Hf2GaN [P63/mmc], +1.5% uniaxial strain along [1-100], other dimensions held; r2SCAN; average nearest-neighbor distance: 2.403 Å; shortest center-to-vertex distance in the Hf coordination polyhedron: 2.244 Å; longest Hf bond length in the first coordination shell: 2.262 Å
ZrVRu2 [Fm-3m]; PBEsol; Debye temperature from elastic constants: 359.8 K
MgRuO4F [C2/m, #12]; SevenNet-l3i5 (machine-learned potential) (remark: without LO-TO splitting); highest optical phonon frequency at Γ: 892 cm-1
ScPd2AgGa2 [P-3m1, #164]; r2SCAN+D3(BJ); atomic volume: 16.0 Å³ per atom
2H-MoTe2 [P63/mmc]; rVV10; calculated Eg: 0.68 eV; vs expt.: band gap = 1.0 eV (indirect, bulk)
VPbO2 [R-3m], +1% uniaxial strain along [11-20]; SevenNet-l3i5 (machine-learned potential); atomic volume: 15.6 Å³ per atom
Li6AsSb [P-6m2, #187]; PET-OMat-S (machine-learned potential); lowest zone-centre optic mode frequency (negative when imaginary): 65.77 cm-1
Ga2SeS [P3m1, #156]; HSE06+D3(BJ) (remark: without LO-TO splitting); highest optical phonon frequency at Γ: 353 cm-1; vs expt.: GaSe0.5S0.5 (alloy, layered hexagonal, P63/mmc): highest zone-centre phonon = 340 cm⁻¹ (Raman spectroscopy)
HfZr5In3N3 [Cm]; HSEsol; density of electronic states g(E) within roughly 0.4 eV on either side of the Fermi level: 0.329 states/eV per atom
VWRh6 [P4/mmm, #123]; PBEsol; formation energy: -0.33 eV per atom
CaMg2Sb2 [P-3m1, #164], (0001) plane strained biaxially by +3%, remaining dimensions unchanged; HSE06@PBE; calculated lowest direct bandgap: 1.539 eV
AgAl7 [C2/m]; r2SCAN; density of electronic states g(E) within roughly 0.2 eV on either side of the Fermi level: 0.356 states/eV per atom
MgSiO3 post-perovskite [Cmcm, #63], under uniaxial strain of +2% in the [010] direction; HSE06; calculated Eg: 6.81 eV; vs expt.: unstrained MgSiO3 (enstatite, Pbca): band gap = 8.8 eV (300 K, normal-incidence specular reflectance)
scheelite-type SrWO4, under uniaxial strain of +1.5% in the [110] direction; HISS; calculated lowest direct bandgap: 6.822 eV
Cd6ZnSe7 [R3m]; r2SCAN; me*: 0.10 m_e
BaSrLaTaO6 [Cm, #8]; PBEsol (remark: doubtful); orientationally averaged effective hole mass (harmonic average): 3.187 m_e